Calculated properties

crystal & symmetry & system & method & remark & work function [eV] & experiment \\
\hline
Ag & Fm-3m & (557) surface, unreconstructed, vicinal to (111) & DFT-PBEsol & not checked against measurements & 4.47 & Ag (Fm-3m): work function = 4.52 eV \\
TiN(111), with a full layer of O in the places of the next N & - & - & PBEsol on r2SCAN+rVV10 geometries & an idealized termination & 5.65 & - \\
graphene under 3% of biaxial tension & - & - & r2SCAN+rVV10 & - & 4.52 & - \\
hexagonal Al5 W1 (101̄2) surface & P6₃22 & outer planes as cut: AlW/Al2/AlW/Al2 at depths of 0.0/0.5/1.0/1.5 Å & r2SCAN+rVV10//rev-vdW-DF2 & not checked against measurements & 4.34 & - \\
NiSi2 & - & (113) surface, fluorite structure, unreconstructed, terrace ending in a whole Si-Ni-Si layer, vicinal to (111), lowest-energy edge termination in PBEsol at midway chemical potentials, whose least coordinated atom is Si with 5 neighbours, stoichiometric & DFT-PBEsol & not checked against measurements & 4.96 & - \\
trigonal Al3 Ni2 (0001) surface & P3̄m1 & outer planes as cut: Ni/Al/Al/Ni at depths of 0.0/1.0/2.4/3.5 Å, axes: 4.0 × 4.0 × 4.9 Å & rev-vdW-DF2 & not checked against measurements & 4.43 & - \\
cubic nickel monoaluminide (2 1 0) surface & Pm3̄m & unreconstructed, vicinal to (110), second lowest-energy edge termination in PBEsol at midway chemical potentials, whose least coordinated atom is Ni with 8 neighbours, with 0.5 fewer Al atoms per period than the crystal and its terraces would have & r2SCAN+rVV10 on rescaled PBEsol geometries & not checked against measurements & 4.66 & NiAl (CsCl structure (B2), Pm-3m): work function = 4.81 eV ((110) face, photoemission low-energy cutoff) \\
single pseudomorphic atomic layer of Pd on W(110) & - & - & r2SCAN+rVV10 & the added element's arrangement is assumed & 4.41 & - \\
orthorhombic Rh2 Si1 (1 1 1) surface & Pnma & outer planes as cut: Si/Rh/Rh/Rh at depths of 0.0/0.6/0.8/1.0 Å, axes: 5.5 × 3.9 × 7.4 Å & r2SCAN+rVV10//rev-vdW-DF2 & not checked against measurements & 4.84 & - \\
hexagonal ruthenium (0001) surface & P6₃/mmc & 17.0 Å slab, relaxed in the 1×1 cell, cut between atomic planes 2.13 Å apart & DFT-r2SCAN & - & 5.01 & Ru (hcp, P63/mmc): work function = 5.4 eV (single crystal, (0001) face) \\
Cu(100), with half a layer of Cl in fourfold hollows (c(2×2)) & - & - & r2SCAN on r2SCAN+rVV10 geometries & - & 5.37 & - \\
Mo5Si3 & I4/mcm & (110) surface, outer planes as cut: Si/Mo2/Si2/Mo2 at depths of 0.0/0.1/1.1/2.1 Å, axes: 9.7 × 9.7 × 4.9 Å & optB88-vdW//rev-vdW-DF2 & not checked against measurements & 4.74 & - \\
CoSi2 & - & (331) surface, fluorite structure, unreconstructed, terrace ending in a whole Si-Co-Si layer, vicinal to (111), second lowest-energy edge termination in PBEsol at midway chemical potentials, whose least coordinated atom is Si with 4 neighbours, with 1 more Si atom per period than the crystal and its terraces would have & RPBE on rescaled PBEsol geometries & not checked against measurements & 5.08 & - \\
orthorhombic rhodium silicide (1 0 1) surface & Pnma & outer planes as cut: Si/Si/Si/Rh2 at depths of 0.0/1.1/1.6/1.8 Å, axes: 5.6 × 3.1 × 6.4 Å & r2SCAN+rVV10//rev-vdW-DF2 & not checked against measurements & 5.10 & - \\
WSi2 & I4/mmm & (001) surface, outer planes as cut: Si/Si/W/Si at depths of 0.0/1.3/2.6/3.9 Å, axes: 3.2 × 3.2 × 7.9 Å & RPBE//rev-vdW-DF2 & not checked against measurements & 5.08 & WSi2 (I4/mmm): work function = 4.7 eV (approximate mid-value of reported values) \\
two layers of pseudomorphic Co on Rh(111) & - & - & DFT-PBEsol & the added element's arrangement is assumed & 4.70 & - \\
Ni2Si & Pnma & (102) surface, outer planes as cut: Si/Si/Si/Si at depths of 0.0/0.1/0.2/0.3 Å, axes: 5.0 × 3.7 × 7.0 Å & rev-vdW-DF2 & not checked against measurements & 4.89 & Ni2Si (Pnma): work function = 4.9 eV \\
cubic ruthenium aluminide & Pm3̄m & (3 -1 1) surface, unreconstructed, vicinal to Al-ended (100), second lowest-energy edge termination in PBEsol at midway chemical potentials, whose least coordinated atom is Al with 4 neighbours, with 1 more Al atom per period than the crystal and its terraces would have & r2SCAN+rVV10 on rescaled PBEsol geometries & not checked against measurements & 4.03 & - \\
HfSi & Pnma & (210) surface, outer planes as cut: Hf2/Hf2/Si2/Si2 at depths of 0.0/0.5/0.7/2.4 Å, axes: 6.9 × 3.8 × 5.2 Å & r2SCAN+rVV10//rev-vdW-DF2 & not checked against measurements & 3.52 & - \\
Ir(111) under 3% of biaxial tension & - & - & DFT-PBEsol & - & 5.58 & - \\
cubic ruthenium monosilicide (1 0 0) surface & Pm3̄m & 17.5 Å slab, with a stepped cut in a cell of 4.12 × 4.12 Å & DFT-r2SCAN & r2SCAN probably overstates the clean faces' magnetism & 4.70 & - \\
CuAl2 & I4/mcm & (101) surface, outer planes as cut: Al/Cu/Al/Al at depths of 0.0/0.3/0.7/1.9 Å, axes: 6.0 × 6.0 × 4.9 Å & optB88-vdW//rev-vdW-DF2 & not checked against measurements & 4.69 & - \\
Al3Sc & Pm-3m & (100) surface, outer planes as cut: AlSc/Al2/AlSc/Al2 at depths of 0.0/2.0/4.1/6.1 Å & optB88-vdW//rev-vdW-DF2 & not checked against measurements & 3.90 & - \\
orthorhombic titanium monosilicide (2 0 1) surface & Pnma & outer planes as cut: TiSi/Ti/Ti/TiSi at depths of 0.0/0.6/0.7/1.3 Å, axes: 6.5 × 3.6 × 5.0 Å & optB88-vdW//rev-vdW-DF2 & not checked against measurements & 4.19 & - \\